Calculated properties

[DFT (r2SCAN)] Co5SiB2 in I4/mcm, (310) surface: work function Φ = 4.76 eV
[the RPA on formation and cohesion (on r2SCAN's orbitals)] monoclinic dicopper tin trisulfide: RPA cohesive energy = 3.44 eV per atom
[the RPA on formation and cohesion (on r2SCAN's orbitals)] hexagonal B6Hf2Zr in P6/mmm: RPA cohesive energy = 6.84 eV per atom
[DFT (r2SCAN)] Zr2Fe3Si in P63/mmc, (11-21) surface: specific surface energy = 2.42 J/m^2
[DFT (r2SCAN)] orthorhombic Sr2SnO4 (distrontium stannate) in Cmce: ΔE_f = -2.64 eV per atom
[DFT (r2SCAN)] hexagonal GaGe5Mn6Sc in P-6m2, (10-11) surface plane: specific surface energy = 1.43 J/m^2
[G0W0 with the Bethe-Salpeter equation (from r2SCAN)] orthorhombic Ca5Ga6O14 in Cmc21: computed optical energy gap from BSE on top of G0W0 = 5.34 eV, lowest direct excitonic transition energy from G₀W₀ and the Bethe–Salpeter equation = 5.34 eV, computed excitonic binding energy entering the optical bandgap = 0.48 eV
[r2SCANh] tetragonal Pd4Sb4Zr3 in I-42m: net magnetization = 0.00 μB/atom
[r2SCAN+U] cubic CaMo2O4 in Fd-3m: energy lowering from the trial's own spin structure to the most stable one found, whether collinear or non-collinear = 0.0 meV per magnetic atom, energy gain of noncollinear order at fixed geometry = 0.0 meV per magnetic atom, E(lowest collinear) − E(noncollinear) = 0.0 meV per magnetic atom, energy lowering from the most stable planar or collinear to a non-coplanar spin structure = 0.0 meV per magnetic atom, ΔE = E(FM) − E(lowest order, noncollinear included) = 81.3 meV per magnetic atom, magnetisation with non-collinear order allowed = 0.00 T
[DFT (r2SCAN)] In2BiP in I-42d, (101) surface: specific surface energy = 0.56 J/m^2
[DFT (r2SCAN)] orthorhombic SiTe (silicon monotelluride) in Cmc21, (010) surface plane: specific surface energy = 0.05 J/m^2
[r2SCAN+rVV10] orthorhombic B2C6Ca in Fmm2, (010) surface plane (remark: may be polar): specific surface energy = 1.10 J/m^2
[DFT (r2SCAN)] triclinic AlCu2InS3Se in P1: net magnetization = 0.00 μB/atom
[r2SCAN+rVV10] BaSe3 in P-421m: density = 5.51 g/cc, energy relative to competing phases = -43 meV atom⁻¹, energy of cohesion = 3.85 eV per atom; vs experimental value: density 5.52 g/cm³ (BaS3 type, X-ray powder diffraction)
[DFT (r2SCAN)] orthorhombic Ge5Rh3Y2 in Ibam: ΔE_f = -0.84 eV per atom
[AFQMC on cohesion (against r2SCAN+rVV10)] tetragonal GeTe2 (germanium ditelluride) in I-42d: AFQMC correction to the cohesive energy = -0.09 eV per atom
[DFT (r2SCAN)] zeta-dimanganese nitride: maximum atomic magnetic moment μ_max = 3.20 Bohr magnetons, saturation magnetic polarisation J_s = 0.00 T, magnitude of the spin polarization at the Fermi level = 0.00 %, min(E_non-FM) − E_FM = -184 meV per magnetic atom; vs experimental value: ordered moment 1.4 μB (ξ-Fe2N type, for Mn, 230 K, neutron diffraction)
[DFT (r2SCAN)] monoclinic S2TeZn3 in Cc, (101) surface plane: specific surface energy = 0.41 J/m^2
[DFT (r2SCAN)] tetragonal GaMnZn2 in P4/mmm: ΔE_f = -0.13 eV per atom
[DFT (r2SCAN)] tetragonal Au8Sc in I4/mmm, (100) surface plane: specific surface energy = 0.97 J/m^2
[PBEsol+DMFT at 600 K, paramagnetic] cobalt aluminum oxide spinel: largest instantaneous local magnetic moment along one axis from DMFT = 2.89 Bohr magnetons, largest long-lived local moment along one axis in paramagnetic DMFT = 2.87 Bohr magnetons
[DD-r2SCANH with spin-orbit coupling] CsAgP2O6 in P21/c: computed E_gap = 7.18 eV
[DFT (r2SCAN)] Li2RhGe in F-43m: elastic shear modulus = 41.9 GPa, tensile modulus = 110 GPa
[Boltzmann equation in PET-OMat, on a structure that the potential relaxed and DFT didn't] hexagonal triberyllium dinitride, temperature: 300: MLIP-BTE ⟨κ_lat⟩ at 300 K = 21.34 W/m·K, highest principal lattice thermal conductivity at 300 K from the Peierls–Boltzmann equation with a machine-learned force field = 21.37 W/m·K, lowest directional lattice thermal conductivity at 300 K from the Boltzmann transport equation with a machine-learning interatomic potential = 21.32 W/m·K, κ_L anisotropy (max/min) at 300 K from the phonon BTE with an ML potential = 1.00, isotopically pure mean κ_L at 300 K (MLIP, BTE) = 21.50 W/m·K, average phonon broadening relative to mode frequency at 300 K from the BTE with a machine-learning force field = 2.40 %
[DFT (r2SCAN)] Be2GeSiN4 in I-4: average volume per atom = 8.8 Å³ per atom
[hybrid DFT (HSE06)] SrZrO3 in Pnma: computed lowest direct bandgap = 5.34 eV, computed band gap with SOC = 5.31 eV
[DFT (r2SCAN)] A15 IrTi3, (221) surface plane: specific surface energy = 2.22 J/m^2
[DFT (r2SCAN)] rhombohedral Fe3MnZr2 in R-3m, (10-14) surface plane: specific surface energy = 2.35 J/m^2
[DFT (r2SCAN)] tetragonal MnMoPt6 in P4/mmm: elastic shear modulus = 104 GPa, tensile modulus = 274 GPa
[r2SCAN+U] trigonal Ga4O9V2 in P-3c1: maximum atomic magnetic moment μ_max = 1.53 Bohr magnetons, saturation magnetic polarisation J_s = 0.00 T, min(E_non-FM) − E_FM = -3 meV per magnetic atom
[DFT (r2SCAN)] rhombohedral Al4MnPt2 in R-3m, (0001) surface plane: work function Φ = 4.09 eV
[DFT (r2SCAN)] orthorhombic CeGeRh in Pnma: average volume per atom = 19.5 Å³ per atom; vs experimental value: volume 19.69 Å³/atom (diffraction)